In the lab, unstrained YAlO3 (P63/mmc) shows a volume of 12.34 Å³/atom (diffraction). r2SCAN predicts that yttrium orthoaluminate (YAlO3) (space group R-3c) ((0001) biaxial strain, ε = +1.2%) has a volume of 10.3 Å³ per atom.
r2SCAN+rVV10 predicts that TiSn2Se6 (space group C2/m) ((001) biaxial strain, ε = -2%) (remark: without LO-TO splitting) has a highest zone-center phonon of 277 cm⁻¹.
WC predicts that TiAuIn (space group F-43m) has an electron effective mass of 0.57 electron masses.
PBEsol gives niobium indium carbide (Nb2InC) (space group R-3m) a resistivity times mean free path, ρλ (in the basal plane) of 13.54 10⁻¹⁶ Ω m² and a resistivity times mean free path, ρλ (along c) of 13.24 10⁻¹⁶ Ω m².
r2SCAN gives Tl2TeS4 (space group I4/m) a static dielectric constant of 26.7.
TM predicts that KBrF (space group I4/mmm) has a volume of 23.1 Å³ per atom.
PBEsol gives NaGaSe2 (space group P-3m1) an electron effective mass of 0.37 electron masses.
r2SCAN+rVV10 gives K3Bi3Te2SSe3 (space group Cm) a formation energy of -0.85 eV per atom.
TPSS predicts that NaSr2TlCl6 (space group R3) has a calculated smallest direct gap of 4.664 eV.
r2SCAN predicts that Ga4InAl2N7 (space group R3m) has a lowest optical phonon at the zone centre (negative if imaginary) of 76.30 cm⁻¹ and a lattice thermal conductivity along the c axis at 300 K of 7.618 W/(m K).
When unstrained PtGe (Pnma) is measured, the volume is 16.08 Å³/atom (diffraction). vdW-DF2 predicts that MnP-type platinum monogermanide ((100) biaxial strain, ε = +1.5%) has a volume of 19.4 Å³ per atom.
r2SCAN gives FrYSe2 (space group R-3m) (-1.6% uniaxial strain along [11-20]) a volume of 33.2 Å³ per atom.